MEAM (force field) predicts that TiV2 (P63/mmc) has a V/N of 14.9 Å3/atom. vdW-DF-cx predicts that CuAgAl2Te4 (I-4) has a V/N of 29.4 Å3/atom. PBEsol gives CoPdNi (C2/m) a V/N of 12.0 Å3/atom. r2SCAN gives Au (R$\bar{3}$m, no. 166) a V/N of 17.6 Å3/atom. Experimentally, Au (Fm-3m) has a volume of 16.96 Å³/atom (diffraction). PBEsol predicts that Mo$_{2}$AsP$_{2}$ (Cm, no. 8) has a V/N of 16.0 Å3/atom. MACE-MPA-0 (machine-learned potential) predicts that Li3NbO4 (C2/m) has a V/N of 9.8 Å3/atom. Measurements on it find a volume of 9.48 Å³/atom (300 K, diffraction). SevenNet-l3i5 (machine-learned potential) gives La$_{4}$Ag$_{3}$Au (Pm, no. 6) a V/N of 29.0 Å3/atom. r2SCAN predicts that MnHgSe$_{2}$ (R$\bar{3}$m, no. 166) has a V/N of 24.3 Å3/atom. PET-OMAD-S (machine-learned potential) predicts that SrCa$_{8}$Bi$_{6}$ (R$\bar{3}$, no. 148) has a V/N of 34.6 Å3/atom. PBEsol gives Y2GaTe (Cmcm) a V/N of 25.5 Å3/atom. PBEsol predicts that Ti$_{6}$N$_{5}$ (C2/m, no. 12) has a V/N of 10.1 Å3/atom. PBEsol predicts that CaLa$_{2}$Te$_{3}$ (P$\bar{3}$m1, no. 164) has a V/N of 32.1 Å3/atom. PBEsol gives Te (P2$_{1}$2$_{1}$2$_{1}$, no. 19) a V/N of 34.4 Å3/atom. In the lab, Te (P3121) shows a volume of 33.94 Å³/atom (diffraction). r2SCAN gives Mg$_{3}$Y$_{4}$Ag (P4/mmm, no. 123) a V/N of 26.6 Å3/atom. SevenNet-l3i5 (machine-learned potential) predicts that Pd$_{4}$Cu$_{3}$Sn$_{2}$ (C2/m, no. 12) has a V/N of 15.4 Å3/atom. PBEsol gives AuAsTe (Cm, no. 8) a V/N of 23.0 Å3/atom. MACE-MPA-0 (machine-learned potential) predicts that RuB (Immm, no. 71) has a V/N of 10.4 Å3/atom. PET-OMat-S (machine-learned potential) predicts that Mn$_{2}$Fe$_{5}$ (P$\bar{1}$, no. 2) has a V/N of 11.2 Å3/atom. PET-OMat-S (machine-learned potential) predicts that Pu (Fddd) has a V/N of 17.7 Å3/atom. Measurements on Pu (P21/m) find a volume of 20.04 Å³/atom (diffraction). r2SCAN predicts that AlAsO$_{4}$ (Cmmm, no. 65) has a V/N of 8.9 Å3/atom. When AlAsO4 (P3121) is measured, the volume is 13.66 Å³/atom (diffraction). PBEsol gives W$_{3}$Au (Fm$\bar{3}$m, no. 225) a V/N of 16.1 Å3/atom. rVV10 predicts that ZrReSe4 (C2/m) has a V/N of 23.4 Å3/atom. PBEsol predicts that BaSrZrTaO$_{6}$ (F$\bar{4}$3m, no. 216) has a V/N of 13.8 Å3/atom. PBEsol predicts that Al$_{4}$Ni (C2/m, no. 12) has a V/N of 15.3 Å3/atom.